Sr(VO)2(PO4)2 (Fdd2): calculated and measured properties

Volume. Calculations give 11.5 Å³/atom with r²SCAN+U, 11.54 Å³/atom with HSE and 11.93 Å³/atom with PBE+U. Measurements give 11.50 Å³/atom (293 K, diffraction).